DFT results

DFT-PBEsol predicts that V2AlC MAX phase (space group P63/mmc) has a ΔHf of -0.57 eV/atom. In the lab, it shows a formation enthalpy of -188.3 kJ/mol (298 K, from measured equilibrium temperature).
HSEsol predicts that monoclinic Li₂In₂GeS₆ (space group Cc, No. 9) has a ΔHf of -0.88 eV/atom.